Compound	Space group	Case	Functional	Remark	Result	expt.
Pd2LaGe2	I4/mmm, tetragonal	(100)-oriented surface, 8.7 Å thick layer	DFT-PBE	-	work function Φ 3.78 eV	-
SnGe4SeTe4	Cm, monoclinic	neutral Se-on-Te antisite (site 2 of 4), pure-element reservoirs, 30-atom supercell	DFT (LDA)	-	formation enthalpy -0.17 eV	-
HfO2	P42/nmc	(100) surface, 12.6 Å film	HSE06@PBE	-	computed E_g 5.23 eV	bulk HfO2 (phase not stated): band gap 6.0 eV
lithium iron arsenide	P4/nmm, tetragonal	neutral vacancy on the Fe sublattice, pure-element reservoirs, 24-atom supercell	WC	doubtful: it includes the strain energy of another functional's geometry	formation enthalpy 0.85 eV	-
β-silicon nitride	-	(0001)-oriented surface, 7.3 Å thick layer	PBE+D3(BJ)	doubtful: it includes the strain energy of another functional's geometry	E_surf 3.07 J/m^2	Si3N4 (phase not stated): mean surface energy 1.8 J/m² (clean powder)
P-gold(I) bromide	-	atomically thin sheet, layer number N = 1	HSE06@PBE	-	CBM depth below vacuum 2.89 eV	-
NiCoGeSi	Pmn21, orthorhombic	-	DFT-PBE	-	mean density of states in a window of roughly ±0.2 eV centred on E_F 0.388 states/eV per atom	-
NbTaLi2O6	R3, rhombohedral	-	PET-MAD-S 1.6+D3(BJ) (machine-learned potential)	-	V/N 10.3 Å^3/atom	-
NiPtSi2	Pmn21, orthorhombic	(100)-oriented surface, 14.0 Å thick layer	DFT-PBEsol	-	average distance from each atom to its closest neighbor 2.315 Å; slab thickness between the outermost nuclei 12.21 Å; separation of the closest pair of atoms 2.215 Å	-
ordered GeS0.5Se0.5	P21/m, monoclinic	atomically thin sheet, layer count 2	LAK	-	CBM depth below vacuum 3.29 eV	-
EuGdO2	R3m, rhombohedral	-	DFT-PBE	-	magnetization M 3.62 Bohr magnetons per atom	-
AuAgMg2	P4/mmm, tetragonal	-	DFT-PBEsol	doubtful: the cell and its end members may not have kept one structure	mixing enthalpy with respect to Pm-3m MgAu and Pm-3m MgAg -5.739 meV atom⁻¹	-
Na3P2NO6	Imm2, orthorhombic	-	DFT-PBEsol	-	mass density 2.262 g/cm³; average distance from each atom to its closest neighbor 1.682 Å; unit cell dimension a 5.702 Å; unit-cell parameter b 10.33 Å; c-axis lattice parameter 6.004 Å; average distance from N to its 2 nearest neighbors 1.268 Å	-
ordered Zr0.25Ti0.75O2	Cmmm, orthorhombic	neutral vacancy on the Ti sublattice (site 2 of 2), 24-site supercell	DFT-r2SCAN	-	net spin magnetic moment per cell 3.98 Bohr magnetons	-
SnSi4Ge4C	Cm, monoclinic	-	PET-OMAD-S (machine-learned potential)	-	V/N 19.5 Å^3/atom	-
Tl2AlInSe4	I-42m	(100) surface, 4.0 Å film	DFT-PBEsol	-	computed E_g 1.12 eV	-
CuAl	P63/mmc, hexagonal	Au-on-Cu substitution, 1-in-18 replacement	DFT-PBEsol	doubtful	mean density of states in a window of roughly ±0.4 eV centred on E_F 0.236 states/eV per atom	-
ordered Sn0.3Ge0.7	Cm, monoclinic	neutral Ge-on-Sn antisite (site 1 of 3), Sn-rich limit, 30-atom supercell	DFT-PBEsol	-	formation enthalpy -0.37 eV	-
2H-SiC	P63mc	-	HSE06@PBE	-	computed E_g (direct) 5.028 eV	SiC (3C, F-43m): smallest direct gap 6.0 eV (298 K)
NbLaBa2O6	C2/m, monoclinic	F-on-O substitution (3-fold site), 1-in-18 replacement	DFT-PBE	-	substitution energy E_sub 0.18 eV	-
copper	-	(0001) surface slab, around 8 Å in thickness	DFT-PBEsol	-	mean density of states in a window of roughly ±0.2 eV centred on E_F 0.359 states/eV per atom	-
ordered Ge0.25Si0.75	P2/m, monoclinic	-	DFT-PBE	-	average distance from Ge to its 4 nearest neighbors 2.425 Å	-
tetragonal zirconium dioxide	-	(100)-oriented surface, 3.6 Å thick layer	revPBE	doubtful: it includes the strain energy of another functional's geometry	E_surf 0.61 J/m^2	ZrO2 (tetragonal, P42/nmc): mean surface energy 0.9 J/m² (powder, nanostructure, surface enthalpy, nanocrystalline, area from XRD crystallite size, oxide melt solution calorimetry)
stishovite (SiO2)	P42/mnm	(100) surface, 8.5 Å film	DFT-PBE	-	computed E_g 4.59 eV	bulk SiO2 (P42/mnm): optical gap 8.75 eV (single crystal, 290 K, optical absorption threshold)